Calculated properties

## C₉H₃Cl₂NO₂S in C2/c, no. 15, under an applied pressure of 4.5 GPa
TASK results
computed electronic band gap: 3.15 eV

## Cu₂HgSnS₂Se₂ in Ama2, no. 40
optPBE-vdW results
remark: doubtful: it includes the strain energy of another functional's geometry
energy difference ΔE with respect to the Fmm2 ordered configuration: 14.71 meV/atom

## SmAlH₆ in R3̄m, no. 166
PBEsol+SOC results
DOS within ~0.2 eV of E_F: 0.650 states/eV per atom
largest atomic spin magnetic moment: 5.074 μ_B
magnitude of the largest atomic orbital magnetic moment: 1.564 μ_B

## ZrMoN₂ in P4/mmm, no. 123
LDA+SOC results
DOS within ~0.2 eV of E_F: 0.636 states/eV per atom

## CaPbHgO₂Cl₂ in Cm, no. 8
MACE-MPA-0 (machine-learned potential) results
frequency of the lowest Γ-point optical mode (negative values denote imaginary frequencies): 46.35 cm-1

## Sn₃Ge₃S₂Te₄ in Pm, no. 6
PBEsol results
lattice constant a: 7.393 Å
lattice constant b: 4.179 Å
unit-cell edge length c: 10.37 Å
ρ: 5.950 g/cm^3
mean distance to the closest neighbouring atom: 2.738 Å
angle between the a and c axes of the conventional cell: 90.54 °

## In₃GaSe₄ in P3m1, no. 156, -1.6% axial strain in the [112̄0] direction
LDA results
electron effective mass m*: 0.07 m_0

## Pb2Mg2SSe3 in P3m1, on the lattice of Pb2Cd2SSe3
HSE06 results
computed electronic band gap: 1.83 eV

## SrBiO₃ in P2₁/c, no. 14, +1.5% (010) biaxial strain
M06-HF results
computed electronic band gap: 6.54 eV

## Tl₂O in R3̄m, no. 166
rev-vdW-DF2 results
V/N: 23.3 Å³/atom
measured: volume = 22.51 Å³/atom (diffraction)

## Al6N5As in R3
SevenNet-l3i5 (machine-learned potential) results
V/N: 12.2 Å³/atom

## Ti₇NbS₈ in P6̄m2, no. 187
r2SCAN results
formation energy per atom: -1.60 eV atom⁻¹